Q: What does GGA-PBE give for the CrGeTe2 (1 0 0) surface (#58) (13.6-Å-thick slab)?
A: The E_surf is 0.3 J/m2.

Q: What does GGA-PBEsol give for a neutral Ca vacancy (VCa) in Ca2NBr (#166) (+2.25% biaxial epitaxial strain on (0001) (ordered-phase indexing), 28-atom simulation cell)?
A: The average outward movement of the atoms coordinating the defect site is 0.251 Å and the max. displacement of host atoms is 0.252 Å.

Task: estimate the PBE+D3(BJ) result for HfTaSe4 (#10).
Answer: formation enthalpy -1.0 eV atom⁻¹

Q: What does optB88-vdW give for a neutral C interstitial in ZrNb3C4 (R-3m) (32-atom cell)?
A: The average DOS within approximately ±0.4 eV of the Fermi level is 0.326 states/eV per atom.

Task: estimate the PBE+D3(BJ) result for a free-standing 2D crystal of BiSbSe3 (#160) (number of layers: 3).
Answer: average nearest-neighbor distance 2.863 Å, distance between the outermost atomic planes 25.87 Å and average interlayer distance d 9.461 Å

Q: What does rSCAN give for the NaLiSiH6 (1 1 0) surface (#216) (5.0-Å-thick slab) (remark: doubtful: it includes the strain energy of another functional's geometry)?
A: The E_surf is 0.4 J/m2.

Q: What does GGA-PBEsol give for the ordered Sc0.5In0.5N (1 1 0) surface (#123) (4.5-Å-thick slab)?
A: The CBM depth below vacuum is 3.8 eV.

Q: What does DFT-LDA give for the ordered Mg0.6Zn0.4O (1 0 0) surface (#12) (12.8-Å-thick slab)?
A: The E_surf is 2.9 J/m2.

Q: What does DFT-LDA give for the (010) surface of MgCdZn2S4 (Cm) (3.9 Å film) (remark: doubtful: it includes the strain energy of another functional's geometry)?
A: The E_surf is 0.6 J/m2.

Q: What does GGA-PBEsol give for the beta-SrSi2 (1 0 0) surface (4.4-Å-thick slab)?
A: The E_surf is 0.9 J/m2.

Q: What does HSE06@PBE give for the YAl2N3 (1 1 0) surface (#36) (10.0-Å-thick slab)?
A: The calculated band gap is 3.1 eV.

Q: What does GGA-PBEsol give for a neutral Sb vacancy (VSb) in NaBeSb (#194) (-1.6% biaxial strain in the (0001) plane, 24-atom supercell)?
A: The average outward movement of the atoms coordinating the defect site is -0.032 Å and the max. displacement of host atoms is 0.049 Å.

Task: estimate the r²SCAN result for a neutral B interstitial defect (B_i) in C15 HfZn2 (#227) (24-atom host supercell).
Answer: max. displacement of host atoms 0.530 Å

Q: What does PET-MAD-S 1.6+D3(BJ) (machine-learned potential) give for MoSSe (P-3m1)?
A: The average volume per atom is 19 Å^3/atom.

Task: estimate the r2SCAN+D3(BJ) result for Cd substituting for In (site 2 of 3) in In3GaP3As (Cm) (1 in 12).
Answer: substitution energy 1.1 eV

Task: estimate the r²SCAN result for Al2In2BP5 (#8).
Answer: mass density 3.675 g/cm³, average nearest-neighbor distance 2.254 Å, lattice parameter along the a axis 12.75 Å, b-axis length 3.825 Å, lattice constant c 9.464 Å and angle between the a and c axes of the conventional cell 118.4 degrees

Q: What does GGA-PBE give for the Co2Cu (1 0 0) surface (#139) (5.1-Å-thick slab)?
A: The electron work function is 4.4 eV.

Task: estimate the rev-vdW-DF2 result for a free-standing 2D crystal of 1T-TaS2 (#164) (number of layers: 4).
Answer: electron work function 5.3 eV
Measurements on TaS2 (P-3m1) find a work function of 5.2 eV.

Task: estimate the HSE06@PBE result for 2H-WSSe.
Answer: calculated band gap 1.2 eV
In experiments on WSSe (P3m1), the optical gap is 1.84 eV (film, 1 layer, photoluminescence band centre).

Q: What does GGA-PBEsol give for ScInO3 (#194)?
A: The lattice parameter along the a axis is 3.422 Å and the lattice constant c is 12.50 Å.

Task: estimate the GGA-PBE result for a neutral In-on-P antisite defect (InP) (site 3 of 3) in In5AlP6 (#115) (24-atom host supercell).
Answer: calculated energy gap between occupied and unoccupied states 0.000 eV

Q: What does DFT-LDA give for Al4SbPAs2 (#6)?
A: The alloy formation enthalpy from the Pmn21 parent compounds Al2PAs and Al2SbAs is 18.09 meV atom⁻¹.

Task: estimate the GGA-PBEsol result for a neutral F interstitial defect (F_i) in GaAl2P2As (#156) (24-atom host supercell).
Answer: calculated largest energy gap near the Fermi level 1.212 eV and calculated energy gap between occupied and unoccupied states 0.000 eV

Q: What does PBE+D3(BJ) give for a free-standing 2D crystal of ZrS2 (#164) (number of layers: 3)?
A: The ionization energy is 6.4 eV.
Experiment gives ZrS2 (P-3m1) an ionisation energy of 6.9 eV (single crystal, (001) face, photoemission threshold).

Q: What does r²SCAN give for a neutral C-on-Ge antisite defect (CGe) (next to 4 C) in GeSiC (#156) (24-site supercell, all Δμ = 0 relative to the elemental phases) (remark: doubtful: it includes the strain energy of another functional's geometry)?
A: The formation energy E_f is 3.5 eV.

Q: What does GGA-PBEsol give for the RuO2 (1 1 0) surface (#205) (5.1-Å-thick slab)?
A: The average nearest-neighbor distance is 1.881 Å, the film thickness t from the outermost nuclear positions is 4.885 Å and the separation of the closest pair of atoms is 1.848 Å.

Task: estimate the PBE+D3 result for a free-standing 2D crystal of hexagonal GaTe (number of layers: 3).
Answer: calculated minimum direct band gap 1.062 eV
As measured, GaTe (P63/mmc) has a smallest direct gap of 1.45 eV (film, optical transmission).

Task: estimate the GGA-PBE result for a sheet of PbFI (under +1.5% of biaxial strain in its plane).
Answer: CBM depth below vacuum 4.4 eV

Q: What does GGA-PBEsol give for the TiNbRu2 (1 1 0) surface (#123) (8.7-Å-thick slab) (remark: doubtful)?
A: The average DOS within approximately ±0.2 eV of the Fermi level is 0.787 states/eV per atom.

Task: estimate the PBE+D4 result for the A7 Sb (11-20) surface (10.9-Å-thick slab) (remark: doubtful: it includes the strain energy of another functional's geometry).
Answer: E_surf 0.6 J/m2

Q: What does GGA-PBEsol give for the ordered Mg0.5Zn0.5O (11-20) surface (#166) (7.5-Å-thick slab)?
A: The CBM depth below vacuum is 3.8 eV.

Task: estimate the PBE+D3(BJ) result for a free-standing 2D crystal of Ta2Se5 (#59) (1L nanosheet).
Answer: average nearest-neighbor distance 2.391 Å, distance between the outermost atomic planes 5.398 Å, lattice parameter along the a axis 4.628 Å and b-axis length 15.33 Å